DFT results

zinc chromate in I-4
functional: r²SCAN+U
magnetic moment per atom: 0.0 μB/atom

PtSnTe in Pca2<sub>1</sub>
functional: r²SCAN+rVV10
magnetic moment per atom: 0.0 μB/atom

RaMnSbAs in P4/nmm
functional: r²SCAN
maximum atomic magnetic moment μ<sub>max</sub>: 4.08 μB
μ_0M_s: 0.00 T
spin polarization ratio at the Fermi energy (absolute value): 0.0 %
energy change from FM to the most stable non-FM ordering: -380 meV per magnetic atom

Ca2Sc5O9 in C2/m
functional: GGA-PBE
calculated band gap: 0.0 eV

palladium bromide in C2/c
functional: HSE
calculated band gap: 1.9 eV

MnAg<sub>5</sub>O<sub>2</sub> in R-3m
functional: r²SCAN
V/N: 15 A^3/atom

Co2VSn in Fm-3m
functional: GGA-PBE
magnetic moment per atom: 0.8 μB/atom
expt.: saturation moment per atom = 0.302 μB (L2_1 Heusler)

Th<sub>2</sub>PaO<sub>6</sub> in I4/mmm
functional: r²SCAN
formation enthalpy: -4.1 eV per atom

YSI in Pmmn
functional: r²SCAN+D3
mass per unit volume: 4.01 g/cm³
formation energy with respect to competing phases: -9 meV per atom
expt.: YSI (hexagonal): density = 4.03 g/cm³ (X-ray density)

CrRe<sub>2</sub>O<sub>6</sub> in P4<sub>2</sub>/mnm
functional: GGA-PBE
formation enthalpy: -1.6 eV per atom

Ca2CoNi3 in R-3m
functional: the learned potential PET-OMATPES, at its own relaxed structure and not DFT's
equilibrium volume predicted by a machine-learned interatomic potential: 15.35 A^3/atom
MLFF-predicted E<sub>form</sub> after MLFF relaxation: -0.053 eV per atom
energy relative to competing phases from a machine-learning potential at its own optimized geometries: 46 meV per atom

Ta<sub>2</sub>CoB<sub>5</sub> in Cmcm
functional: r²SCAN
V/N: 9 A^3/atom

GdPt<sub>2</sub>Au<sub>2</sub> in Cmmm
functional: r²SCAN
relative mass taken up as N<sub>2</sub> in the first step: 0.4 %

LaTa7N2 in P4/mmm
functional: r²SCAN
formation enthalpy: -0.3 eV per atom

MnAu<sub>2</sub> in Pnma
functional: r²SCAN
maximum atomic magnetic moment μ<sub>max</sub>: 4.27 μB
μ_0M_s: 0.00 T
spin polarization ratio at the Fermi energy (absolute value): 0.0 %
energy change from FM to the most stable non-FM ordering: -20 meV per magnetic atom
expt.: MnAu2 (CaC2 type, I4/mmm): ordered moment = 3 μB (for Mn); MnAu2 (tetragonal, I4/mmm): saturation moment per atom = 1.16 μB (in a saturating field, field-induced ferromagnetic state, extrapolated to infinite field and 0 K, magnetization)

SrZnB<sub>2</sub>O<sub>5</sub> in Ima2
functional: GGA-PBE
mass per unit volume: 3.85 g/cm³
formation energy with respect to competing phases: 74 meV per atom
cohesive energy E<sub>c</sub>: 5.78 eV per atom

LiGeI<sub>3</sub> in P3m1
functional: r²SCAN+D4
calculated ΔE (lowest direct gap − fundamental gap, free-standing 1L): 0.00 eV
ionisation energy of a free-standing layer: 6.56 eV
ΔE<sub>vac</sub> across an isolated layer: 1.24 eV
calculated ΔE<sub>g</sub> (free-standing 1L − bulk): -0.05 eV
2D magnetization M<sub>2D</sub> of a freestanding layer: 0 μB per nm²

Fe<sub>2</sub>O(PO<sub>4</sub>) in I4<sub>1</sub>md, transition: Néel
functional: r²SCAN fit to orders
θ<sub>CW</sub> (fit to energies of magnetic configurations): 365 K
magnon bandwidth from energy mapping: 237 meV
magnon speed from a fit to the energies of magnetic configurations: 16.5 km s⁻¹

NbMn in Pm-3m
functional: r²SCAN
G-modulus: 106 GPa
Young's modulus: 277 GPa

Ca<sub>2</sub>Mn<sub>3</sub>O<sub>8</sub> in C2/m
functional: r²SCAN+U
remark: the magnetic order is undecided
maximum atomic magnetic moment μ<sub>max</sub>: 2.64 μB
μ_0M_s: 0.70 T
energy change from FM to the most stable non-FM ordering: 0.0 meV per magnetic atom
expt.: ordered moment = 2 μB (for Mn, 4 K, neutron powder diffraction)

PtSi<sub>2</sub>As<sub>2</sub> in Cc
functional: r²SCAN+rVV10
formation enthalpy: -0.4 eV per atom

SrCa<sub>2</sub>Ti<sub>2</sub>O<sub>7</sub> in Cmc2<sub>1</sub>
functional: r²SCAN
V/N: 12 A^3/atom

Cs<sub>2</sub>Ba<sub>2</sub>BiI<sub>3</sub> in R-3m
functional: r²SCAN+rVV10
mass per unit volume: 4.63 g/cm³
formation energy with respect to competing phases: 25 meV per atom
cohesive energy E<sub>c</sub>: 3.28 eV per atom

CsSnF<sub>5</sub> in C2/m
functional: r²SCAN
G-modulus: 14 GPa
Young's modulus: 36 GPa